DFT results

At the PBEsol level, Al4 As2 Ga1 Sb3 [I-4m2] (-1.5% isotropic strain within the (001) plane) shows a hole effective mass (harmonic mean over directions) of 0.165 m0, a strain energy of 3.469 meV/atom and an average of the two in-plane principal stresses (tension taken as positive) of -1.396 GPa.
According to PET-OMat-S+D3(BJ) (machine-learned potential), Ca3As2 (tricalcium diarsenide) [P63/mmc] has a second-order elastic constant C44 of 17.52 GPa, a Hill-averaged Poisson ratio of 0.311, a polycrystalline longitudinal sound velocity of 4.601 km s⁻¹, an aggregate shear-wave velocity VS of 2.410 km s⁻¹ and a Debye temperature from elastic constants of 252.8 K.
According to rev-vdW-DF2, ordered GaSe0.75S0.25 [P63mc] (at a pressure of 1.5 GPa) has a hole effective mass (harmonic mean over directions) of 0.217 m0.
At the PBEsol level, Al4 As3 Ga2 N3 [Cm] shows a density of electronic states g(E) within roughly 0.4 eV on either side of the Fermi level of 0.122 states/eV per atom.
According to WC, Al1 In1 Pt2 Ta2 [P-4m2] has a computed band gap of 0.73 eV.
At the WC level, Sc6PtTe2 [P-62m] shows a density of electronic states g(E) within roughly 0.2 eV on either side of the Fermi level of 1.261 states/eV per atom.
At the r2SCAN level, Rh4PdNi [Amm2] shows a V/N of 13.8 A^3/atom.
According to PBEsol, LuInO3 [R3c] has a second-order elastic constant C44 of 62.85 GPa, a Hill-averaged Poisson ratio of 0.329, a polycrystalline longitudinal sound velocity of 5.332 km s⁻¹, an aggregate shear-wave velocity VS of 2.692 km s⁻¹ and a Debye temperature from elastic constants of 380.7 K.
According to PBEsol, tetragonal molybdenum monoboride (+2% uniaxial deformation along [001]) has a V/N of 10.3 A^3/atom. Measurements on unstrained MoB (I41/amd) find a volume of 10.23 Å³/atom (diffraction).
At the LDA level, CaSnC2O6 [R-3] (+3% biaxial strain in the (0001) plane) shows a V/N of 12.6 A^3/atom.
At the PBEsol level, AuSbAs [P213] (at 1 GPa) shows a reflectance (589 nm) of 62.55 %, a refractive index at 589 nm of 3.793, an Im(ñ) at 589 nm of 4.188, a refractive index at 193 nm of 1.099 and an Im(ñ) at 193 nm of 2.052.
At the PBEsol level, S1 Se1 Sn3 Te1 [C2/c] (cell parameters taken from Pb3SeSTe) shows a computed band gap of 0.00 eV.